Simulation summary

rucklidgeite (PbBi₂Te₄) was studied in derived from perturbation theory for the dielectric response (r2SCAN), where its largest principal refractive index equals 5.17 and its mean Born charge of Bi equals 6.23 e.
Within r2SCAN, Al2Si2O7 (Pmn21) is found to have a lattice thermal conductivity along a at 300 K by the Boltzmann equation in r2SCAN of 3.08 W/(m K), a lattice thermal conductivity along b at 300 K by the Boltzmann equation in r2SCAN of 6.13 W/(m K), a lattice thermal conductivity along c at 300 K by the Boltzmann equation in r2SCAN of 6.26 W/(m K), a free path beyond which half of the heat is carried at 300 K by the Boltzmann equation in r2SCAN of 23.3 nm, a mean lattice thermal conductivity with one isotope of each element at 300 K by the Boltzmann equation in r2SCAN of 5.18 W/(m K) and a share of the heat-carrying phonons' scattering that is by four-phonon collisions at 300 K by the Boltzmann equation in r2SCAN of 26.7 %.
Within r2SCAN, with independent particles, YOsGe (Pnma) is found to have a film's extinction coefficient k at 193 nm of 1.97, a film's refractive index n at 193 nm of 1.90 and a thickness for an optical density of 3 at 193 nm of 54 nm.
the Cs₃RbTe₃S₃(011) surface (P1, #1) was studied in r2SCAN+rVV10, where its surface energy equals 0.28 J/m2.
LiAl3B8 (P6/mmm) (spin-orbit: if heavy) was studied in isotropic Eliashberg theory in r2SCAN, where its superconducting temperature by isotropic Eliashberg theory in r2SCAN, with any correction for spin-orbit coupling equals 1.0 K.
NaZnSnAs (P212121) was studied in r2SCAN, where its density equals 5.01 g/cm³, its energy above competing phases equals 111 meV/atom and its cohesive energy equals 2.46 eV/atom.
Experimentally, SiP (Cmc21) has a band gap of 1.71 eV. SiP (I4/m, #87) was studied in r2SCAN, where its calculated band gap equals 1.10 eV.
Be₃GePN₅ (P2₁, #4) was studied in r2SCAN, where its bulk modulus equals 219 GPa.
ScGaAs2 (Pmc21) was studied in an optimally tuned hybrid (PBE-based, with a spin-orbit correction), where its calculated excess of the least direct gap over the band gap, by the optimally tuned hybrid equals 0.33 eV.
K₂NaInBi₂ (Ibam, #72) was studied in r2SCAN+rVV10, where its shear modulus equals 10 GPa and its Young's modulus equals 26 GPa.
Within r2SCAN+rVV10, ZrNi₂Al₄Si (I4/mmm, #139) is found to have a net moment of 0.00 μB/atom.
Within r2SCAN, for the best-conducting or the mean polarisation, Sr₂VMoO₆ (Fm3̄m, #225) (remark: above a zero of ε1 at 0.37 eV that is too damped to count) is found to have an energy of the lowest plasmon for the best-conducting or the mean polarisation of 2.10 eV.
Cu₃In₉Se₁₄ (P1, #1) (temperature: 300) was studied in r2SCAN, where its lattice thermal conductivity along c at 300 K by the Boltzmann equation in r2SCAN equals 1.60 W/(m K).
Within r2SCAN+rVV10, PdAu2SiSe4 (Ibam) is found to have a bulk modulus of 28 GPa.
Cs2LiBi (P63/mmc) (temperature: 600, bands: hse06, carriers: holes, doping: 19) was studied in phonons at Γ and the response to a field (r2SCAN+rVV10), where its static permittivity, as AMSET was given it equals 10.7 and its polar phonon's effective energy equals 13 meV.
Within r2SCAN, LaAg6Cd5 (I41/a) is found to have a volume of 20.8 Å³/atom.